When hexagonal Br₃La is calculated with r2SCAN+rVV10, the mean atomic volume is 30.9 Å3/atom. Experimentally, it has a volume of 30.98 Å³/atom (diffraction).
We ran r2SCAN+rVV10 on In₁₅IrSb₁₆ [I4̄m2, tetragonal] and found that its mean atomic volume is 34.0 Å3/atom.